According to PET-OMat-S (machine-learned potential), zinc-blende CdTe (F-43m) (+1.5% uniaxial strain along [110]) (remark: doubtful) has a directionally averaged lattice thermal conductivity κL at room temperature of 5.759 W/(m·K) and a mean phonon thermal conductivity κph at room temperature, excluding phonon-isotope scattering of 5.857 W/(m·K). When unstrained CdTe (F-43m) is measured, the thermal conductivity is 6.28 W/(m K) (lattice part).
According to SevenNet-l3i5 (machine-learned potential), 10H-SiC (P3m1) (uniaxial [0001] strain of -0.5%) has an average volume per atom of 10 Å3/atom. In experiments on unstrained SiC (P3m1), the volume is 10.34 Å³/atom (diffraction).
At the r²SCAN+rVV10 level, tetragonal CaSc2Ni3 (P4/mmm) shows an E_form of -0.3 eV atom⁻¹.
At the PET-OMAD-S (machine-learned potential) level, rhombohedral Sn7STe6 (R-3m) shows an E_form of -0.3 eV atom⁻¹.
At the r²SCAN+rVV10 level, TaNb2VC4 (P3m1) (on the lattice of TaNb2SiC4) shows a density of states within about 0.2 eV of the Fermi energy of 0.373 states/eV per atom.
At the r²SCAN level, rhombohedral RbK2ScCl6 (R-3) ([11-20] axis strained by +1.5%, remaining dimensions unchanged) shows an εs of 6.
At the HSE06 level, cubic NbCo4Al (F-43m) shows a wavenumber of the lowest-lying optical phonon at the Brillouin zone centre (negative if imaginary) of -35.52 cm^-1.
According to vdW-DF3-opt1, tetragonal Ti4MoPd (P4/mmm) (remark: doubtful: it includes the strain energy of another functional's geometry) has an E_form of -0.3 eV atom⁻¹.
According to HSE06, In4AlN2As3 (R3m) has an E_form of 0.0 eV atom⁻¹.
According to OFR2, rhombohedral VNbMoP3 (R3) has an average volume per atom of 14 Å3/atom.
According to HSE06, MgLaCu2 (Fm-3m) (+3.6% biaxial strain in the (111) plane, other dimensions held) (remark: doubtful) has an E_strain of 16.39 meV/atom.
According to r²SCAN, rhombohedral KNa2YCl6 (R3) has a bulk modulus of 20 GPa.
At the PBEsol level, SnY3C (Pm-3m) (remark: doubtful: two programs disagree under PBEsol) shows a total EPC strength λ of 0.221.
At the PBEsol+DMFT level, cubic ordered Zr0.5Ti0.5Mn2 (F-43m) shows a largest screened d-shell local moment in the paramagnetic phase of 0.709 μ_B, a maximum instantaneous local moment of a d shell of 2.128 μ_B and a mass enhancement m*/m of 1.697.
At the DD-r²SCANH level, cubic YIn3N4 (P-43m) shows a computed band-gap energy of 1.8 eV.
According to HSE06, cubic Rb3SO4F (P-43m) has an average volume per atom of 20 Å3/atom.
According to HSE06, orthorhombic HfTaMo2C4 (Cmmm) has an average volume per atom of 11 Å3/atom.
At the LDA level, cubic MgScPtRh (F-43m) shows an average volume per atom of 15 Å3/atom.
According to PBEsol, tetragonal CrSn2 (I4/mmm) (remark: doubtful: it relaxed to a cell whose proportions differ from the given one's by over 8%) has an average volume per atom of 18 Å3/atom. In the lab, CrSn2 (Fddd) shows a volume of 19.68 Å³/atom (diffraction).
According to LDA, cubic ordered Ge2.5Si0.5N4 (F-43m) has a direction-averaged hole mass mh (harmonic mean) of 0.693 m_0.
At the r²SCAN+D3(BJ) level, monoclinic InGa5Se6 (Cm) shows an E_form of -0.7 eV atom⁻¹.
According to PET-MAD-S 1.6 (machine-learned potential), orthorhombic CaMgC4 (Cmmm) has an average volume per atom of 15 Å3/atom.
At the LDA level, L11 PtCu (R-3m) shows an average volume per atom of 13 Å3/atom.
At the HSE06 level, tetragonal Ba5Ga (P4/mmm) shows a density of states within about 0.4 eV of the Fermi energy of 1.173 states/eV per atom.